Simulation summary

1. orthorhombic BaAu$_{2}$SnS$_{4}$ (space group C222$_{1}$, #20): r²SCAN+rVV10 B$_{0}$ 38 GPa
2. half-Heusler TiPtSn (space group F$\bar{4}$3m, #216): r²SCAN+rVV10 B$_{0}$ 156 GPa
3. tetragonal Cu$_{7}$Ag (space group P4/mmm, #123): r2SCAN B$_{0}$ 152 GPa
4. orthorhombic Nd$_{2}$Zn$_{2}$Ga$_{3}$ (space group Cmcm, #63): r2SCAN B$_{0}$ 79 GPa
5. trigonal Fe$_{2}$Co$_{3}$Ga (space group P$\bar{3}$m1, #164): PBEsol B$_{0}$ 214 GPa
6. Rb2AlF5 (space group P4/mmm): r2SCAN B$_{0}$ 30 GPa
7. orthorhombic La$_{6}$CoHg$_{2}$ (space group Amm2, #38): r2SCAN B$_{0}$ 42 GPa
8. Ho2SbO2 (space group I4/mmm): r2SCAN B$_{0}$ 84 GPa
9. Sr4GaSn3 (space group Pmm2): r²SCAN+rVV10 B$_{0}$ 37 GPa
10. monoclinic Ag$_{2}$SiS$_{3}$ (space group Cc, #9): r2SCAN B$_{0}$ 58 GPa
11. rhombohedral Ce$_{2}$Co$_{15}$Al$_{2}$ (space group R$\bar{3}$m, #166): r2SCAN B$_{0}$ 153 GPa
12. cubic Sc$_{3}$SbO (space group Pm$\bar{3}$m, #221): r²SCAN+rVV10 B$_{0}$ 112 GPa
13. orthorhombic ZnBeO$_{2}$ (space group Pna2$_{1}$, #33): r2SCAN B$_{0}$ 181 GPa
14. hexagonal ScTi (space group P$\bar{6}$m2, #187): r2SCAN B$_{0}$ 71 GPa
15. tetragonal Sc$_{4}$FeAl$_{3}$ (space group P4/mmm, #123): r2SCAN B$_{0}$ 81 GPa
16. zinc-blende CdS: r²SCAN+rVV10 B$_{0}$ 63 GPa; vs lab value: CdS (P63mc): bulk modulus 60.7 GPa
17. ScAsO3 (space group R3m): r2SCAN B$_{0}$ 93 GPa
18. tetragonal MgNiIn$_{4}$ (space group P4/mmm, #123): r²SCAN+rVV10 B$_{0}$ 55 GPa
19. AgGaTe2 (space group I-42d): r2SCAN B$_{0}$ 46 GPa; vs lab value: bulk modulus 35.7 GPa (chalcopyrite)
20. tetragonal NaLiS (space group P4/nmm, #129): r2SCAN B$_{0}$ 38 GPa
21. 1T-TiSe$_{2}$ (space group P$\bar{3}$m1, #164): r²SCAN+rVV10 B$_{0}$ 36 GPa
22. tetragonal Sr$_{2}$ZnAl$_{7}$ (space group P4mm, #99): r2SCAN B$_{0}$ 60 GPa
23. orthorhombic CsVTeO$_{6}$ (space group Imma, #74): r2SCAN B$_{0}$ 137 GPa
24. trigonal Ca$_{4}$Bi$_{2}$O$_{9}$ (space group P$\bar{3}$c1, #165): r2SCAN B$_{0}$ 110 GPa